Calculated properties

compound; space group; method; V/N [Å3/atom]; experiment
K2Cd2O3; P2_1/c; r2SCAN; 18.2; volume 18.24 Å³/atom (diffraction)
Ba2ZnGe2S7; P-421m; r2SCAN; 27.3; -
BaSc4Au3Sb; P4/nmm; r2SCAN; 24.3; -
LuNi4Sn; F-43m; PBE; 14.3; volume 14.18 Å³/atom (diffraction)
CsNaPd4Si4; Amm2; r2SCAN; 21.5; -
Pt3B; Cm; r2SCAN; 13.6; -
Hf2CH; P3m1; BEEF-vdW; 12.7; -
BaCu; P6/mmm; r2SCAN; 36.9; -
NaTmS2; R-3m; r2SCAN; 21.9; volume 21.88 Å³/atom (293 K, diffraction)
pseudo-Ruddlesden–Popper Li2SrNb2O7; Cmc2_1; r2SCAN; 11.8; Li2SrNb2O7 (I4/mmm): volume 11.76 Å³/atom (diffraction)
ThUTe2; P4/mmm; r2SCAN; 31.5; -
hafnium disilicide; Cmmm; r2SCAN; 16.4; HfSi2 (Cmcm): volume 16.23 Å³/atom (diffraction)